Stillinger-Weber (force field) predicts that ZnCdSeTe (P3m1) (superlattice with 4/4 periodicity) has an atomic volume of 28.0 A^3/atom.

In experiments on PbS (Fm-3m), the volume is 25.98 Å³/atom (200 K, diffraction). MACE-MPA-0 (machine-learned potential) gives galena (PbS) (Fm-3m) an atomic volume of 27.3 A^3/atom.

PBEsol predicts that Ga2SbAs (Pmm2) (superlattice with 3/3 periodicity) has an atomic volume of 25.5 A^3/atom.

PBE+D4 gives zinc-blende GaSb (F-43m) an atomic volume of 28.9 A^3/atom.

When AlAs (F-43m) is measured, the volume is 22.67 Å³/atom (diffraction). GFN1-xTB (tight binding) predicts that zinc-blende AlAs (F-43m) has an atomic volume of 21.7 A^3/atom.

PBEsol predicts that Hf4CN3 (C2/m) has an atomic volume of 11.6 A^3/atom.

PBEsol predicts that In4N2SbAs (Pmm2) (2 + 2 superlattice) has an atomic volume of 22.3 A^3/atom.

In experiments on HfO2 (P21/c), the volume is 11.53 Å³/atom (diffraction). SevenNet-0 (machine-learned potential) gives rutile HfO2 (P42/mnm) an atomic volume of 12.7 A^3/atom.

Experiment gives LiTaO3 (R3c) a volume of 10.57 Å³/atom (293 K, diffraction). PBEsol gives LiNbO3-type LiTaO3 an atomic volume of 10.5 A^3/atom.

SevenNet-0+D3(BJ) (machine-learned potential) predicts that MgCdHg2Te4 (Pc) (superlattice with 2/2 periodicity) has an atomic volume of 34.6 A^3/atom.

PBEsol gives Cs2IBr (Pmmm) (3 + 3 superlattice) an atomic volume of 42.3 A^3/atom.

PBE+rVV10L predicts that Li2Cu2TiS4 (Cm) (superlattice with 2/2 periodicity) has an atomic volume of 18.5 A^3/atom.

PBEsol predicts that SrBaHfZrO6 (P4/mmm) (2 + 2 superlattice) has an atomic volume of 14.2 A^3/atom.

LDA predicts that In2AlPSb2 (I-4m2) has an atomic volume of 29.1 A^3/atom.

As measured, HgS (F-43m) has a volume of 25.05 Å³/atom (diffraction). PET-MAD-S 1.6 (machine-learned potential) gives wurtzite HgS an atomic volume of 26.2 A^3/atom.

rSCAN predicts that NiIr (P4/mmm) (superlattice with 1/1 periodicity) has an atomic volume of 12.4 A^3/atom.

PET-OMAD-S (machine-learned potential) gives Zn2SeS (P3m1) (superlattice with 4/4 periodicity) an atomic volume of 20.8 A^3/atom.

GFN1-xTB (tight binding) predicts that Ga4P3As (Amm2) has an atomic volume of 22.8 A^3/atom.

LDA gives GeSSe (P3m1) an atomic volume of 20.1 A^3/atom.

SevenNet-0 (machine-learned potential) gives Li2MgAg (P4/mmm) (1 + 1 superlattice) an atomic volume of 18.1 A^3/atom.

PBEsol predicts that SnC (P63mc) has an atomic volume of 15.9 A^3/atom.

MACE-MPA-0+D3(BJ) (machine-learned potential) gives CeHfO4 (P4/nmm) (2 + 2 superlattice) an atomic volume of 12.0 A^3/atom.

LDA predicts that CuAu-ordered Ga2AsP (superlattice with 1/1 periodicity) has an atomic volume of 21.2 A^3/atom.

PBE+D3(BJ) predicts that NbMoSe2S2 (Cm) (superlattice with 1/1 periodicity) has an atomic volume of 18.8 A^3/atom.